Cl6 Cu1 Ni1 Tl2 [Cmmm]
functional: r²SCAN
volume: 23 Å³/atom

Al3 Li1 Ni1 Sc1 [Cmcm]
functional: GGA-PBE
volume: 17 Å³/atom

Fe4 P1 Pd1 [P-3m1]
functional: r²SCAN
volume: 12 Å³/atom

B1 Cu3 I6 [P1]
functional: HSE06+D3
volume: 28 Å³/atom

Ga1 Mg1 U1 [P-62m]
functional: r²SCAN
volume: 23 Å³/atom

CoF4 (cobalt tetrafluoride) [I-43m]
functional: r2SCAN+U
volume: 16 Å³/atom

Li1 Pd1 Pt1 Zn1 [I4/mmm]
functional: r2SCAN+rVV10
volume: 13 Å³/atom

Cl6 Cr1 Cs2 Sn1 [C2/c]
functional: r2SCAN+U+rVV10
volume: 31 Å³/atom

Ir1 Ta2 [I4/mcm]
functional: GGA-PBE
volume: 18 Å³/atom

As4 Ba2 Be3 Fe1 [P4/nmm]
functional: r²SCAN
volume: 20 Å³/atom

CsPbTaO5 [C2/m]
functional: r²SCAN
volume: 17 Å³/atom

K1 Mg4 Sb3 [R-3m]
functional: GGA-PBE
volume: 31 Å³/atom

YZrSb [I4/mmm]
functional: r2SCAN+rVV10
volume: 25 Å³/atom

Cl6 Cs1 Lu1 Sr1 [R3]
functional: GGA-PBE
volume: 36 Å³/atom

LiF·2H2O [Pna21]
functional: r2SCAN+rVV10
volume: 9 Å³/atom

ordered K0.5Li0.5NiO2 [P21/c]
functional: r2SCAN+U
volume: 10 Å³/atom

Ba1 Cu2 [P6/mmm]
functional: r²SCAN
volume: 25 Å³/atom

GaWCl6 [Pm]
functional: r2SCAN+D4
volume: 27 Å³/atom

Gd1 Rb1 Se2 [R-3m]
functional: GGA-PBE
volume: 32 Å³/atom
observed: volume 30.84 Å³/atom (153 K, diffraction)

B1 Co1 Fe1 [P6222]
functional: r²SCAN
volume: 9 Å³/atom

Li2NbSe2Br [P63/mmc]
functional: HSE06+D3
volume: 17 Å³/atom

Rb3Mn2Pd2F12 [Cm]
functional: r2SCAN+U
volume: 16 Å³/atom

Li2HfI6 [R3]
functional: r2SCAN+rVV10
volume: 34 Å³/atom

F7 Y1 Zr1 [P21/m]
functional: GGA-PBE
volume: 16 Å³/atom

Ag2HgBr4 [Fd-3m]
functional: r2SCAN+rVV10
volume: 28 Å³/atom

O15 Rb4 [P1]
functional: r²SCAN
volume: 18 Å³/atom

Ag1 I6 Sb1 [P-31c]
functional: r2SCAN+rVV10
volume: 37 Å³/atom

Ag1 I6 K1 Pd1 [P-31c]
functional: r2SCAN+rVV10
volume: 35 Å³/atom

Ac2 Co1 Ni1 O6 [P4/mmm]
functional: r²SCAN
volume: 12 Å³/atom

barium monoferrite (BaFe2S4)
functional: r²SCAN
volume: 23 Å³/atom

As2 Ba2 Cd1 [Cmc21]
functional: HSE
volume: 33 Å³/atom
observed: volume 32.18 Å³/atom (150 K, diffraction)

Ca1 Mn1 O6 Tc2 [R3]
functional: HSE
volume: 12 Å³/atom